1. Ca$_7$YF$_{16}$ in Fm$\bar{3}$m, No. 225: PBE0 formation energy -4.00 eV/atom
2. orthorhombic ZnSiN$_2$: a search for surface states (r2SCAN) (remark: may differ on a face or cut of like energy) calculated reach of empty surface states into the gap 0.59 eV, calculated reach of filled surface states into the gap 0.79 eV, calculated part of the gap that surface states fill 1.37 eV
3. LiHC$_2$O$_2$ in P$\bar{1}$, No. 2: r2SCAN+rVV10 volume 9.5 Å³/atom [experiment: volume 9.79 Å³/atom (120 K, diffraction)]
4. Hf2AuN in P63/mmc, interstitial S: r²SCAN volume that one added S atom takes up 13.2 Å³, change of the cell's net moment with one S atom added 0.00 μB
5. La17Sc6WO36 in P1: HSE formation energy -3.45 eV/atom
6. Ce$_2$Nd$_2$O$_7$ in Cmcm, No. 63: r²SCAN volume 15.2 Å³/atom
7. BaSm$_2$Te$_4$ in Pnma, No. 62: r²SCAN (remark: 4f moments left out) magnetic moment 0.00 μB/atom
8. Ba$_3$Al$_3$N$_5$ in P$\bar{1}$, No. 2: a calculation of effective masses (r2SCAN on HSE06's structure, without spin-orbit coupling) density-of-states mass of the electrons 1.74 mₑ, density-of-states mass of the holes 3.29 mₑ, mean hole mass 1.78 mₑ, electrons' least distance to the next band, among the states near their edge 0.37 eV, electron mass in the lightest direction 0.71 mₑ, electron mass in the heaviest direction 3.83 mₑ
9. MgHgTe2 in R3m: the study of doping limits (r2SCAN+rVV10, against HSE06's band edges) p-type doping limit above the valence-band top 0.04 eV
10. RhSbSe in P213: HSE volume 19.7 Å³/atom
11. ReGa$_2$ in P6$_2$22, No. 180, no spin: r²SCAN formation energy -0.03 eV/atom
12. La$_{12}$Bi$_3$AsO$_{28}$ in C2/m, No. 12: r2SCANh calculated band gap 2.75 eV
13. hexagonal ZrO in P$\bar{6}$2m, No. 189: LDA density 7.24 g/cm³, energy above competing phases -71 meV/atom, states at Fermi level 0.04 per eV per atom
14. YMg$_5$Pd$_6$ (20$\bar{1}$) surface in Cmmm, No. 65: r²SCAN (remark: on (20−1), S next to Mg and Y, H to Pd and Y) energy of H2S's fragments side by side in r2SCAN -2.08 eV
15. pyrochlore Gd$_2$Hf$_2$O$_7$: an estimate of Ce³⁺'s light (r2SCAN+U ΔSCF and a learned potential's force constants) estimated Stokes shift of Ce³⁺ 0.17 eV, estimated width of each of Ce³⁺'s two emission bands at 300 K 166 meV
16. GaNbO$_4$ in C2/m, No. 12: r2SCANh volume 12.3 Å³/atom [experiment: GaNbO4 (C2): volume 12.59 Å³/atom (diffraction)]